Calculated properties

A (010)-cut slab of As1 Nb1 P2 Ta2 (~15 Å slab cut parallel to {10-10} of the hexagonal parent structure, with Mo occupying the outermost Ta sites) was studied in r2SCAN, where its density of states within about 0.2 eV of the Fermi level equals 0.460 states/eV per atom.
A (101) film of Zr5Ga3 (about 7 Å thick) was studied in HSE06, where its work function equals 3.72 eV.
The (001) surface of Ca4In2O [I41/amd] (6.8 Å film) was studied in HISS (remark: doubtful), where its work function equals 3.14 eV.
A neutral titanium antisite on the aluminum site (TiAl) in Al2 Mo5 Ti1 [P-4m2] (simulation box of 32 atoms) was studied in HSE06, where its density of states within about 0.4 eV of the Fermi level equals 0.409 states/eV per atom.
A neutral lead antisite on the zinc site (PbZn) in Pb1 Rb4 Sn1 Zn2 [Amm2] (simulation box of 32 atoms) was studied in HSE06, where its largest spin moment on one atom equals 0.185 μB.
In experiments on ScPt (Pm-3m), the volume is 17.48 Å³/atom (diffraction). Within PBEsol, B2 ScPt [Pm-3m] is found to have a volume of 17.3 Å³ per atom.
Al2 In2 N3 Sb1 [Pm] was studied in GAM, where its density of states within about 0.4 eV of the Fermi level equals 0.141 states/eV per atom.
Within HSE06, the neutral carbon interstitial (C(i)) in Cr1 Pd6 V1 [P4/mmm] (pure-element reservoirs, 32-atom supercell) (remark: doubtful: it includes the strain energy of another functional's geometry) is found to have a defect formation energy of 1.64 eV.
The (11-20) facet of Co3 Fe2 Ni2 [R3m] (6.2 Å thick layer) was studied in optPBE-vdW, where its calculated band gap equals 0.00 eV.
In the lab, Co1 Pt1 (P4/mmm) shows a saturation moment per atom of 1.2 μB (magnetization). Within r2SCAN, Co1 Pt1 [P-3m1] is found to have a net moment of 1.14 μB per atom.
Within HSE06, Cd1 Cu2 Si1 Te4 [Pmn21] is found to have a volume of 28.3 Å³ per atom.
Within PET-OMat-S (machine-learned potential), In1 Ru2 Y3 [P4/mmm] is found to have a bulk modulus of 83 GPa.
Gallium-site tin (SnGa) (site 1 of 3) in Al5 As1 Ga3 N7 [Cm] (1 out of 6) was studied in HSE06 (remark: doubtful: the cell isn't fully relaxed), where its substitution energy equals 2.71 eV.
Within HSE06, a neutral V-on-La antisite in La2ZnVO6 [R-3] (30-atom cell) (remark: doubtful) is found to have a calculated widest gap near the Fermi level of 2.356 eV.
A neutral gallium vacancy (VGa) in Al1 Ga2 Hf2 [P4/mbm] (simulation box of 40 atoms) was studied in r2SCAN, where its density of states within about 0.4 eV of the Fermi level equals 0.432 states/eV per atom.
Be1 Mg1 Te3 Zn1 [P3m1] was studied in PBE0-1/3, where its calculated widest gap near the Fermi level equals 4.040 eV and its calculated gap between filled and empty levels equals 4.040 eV.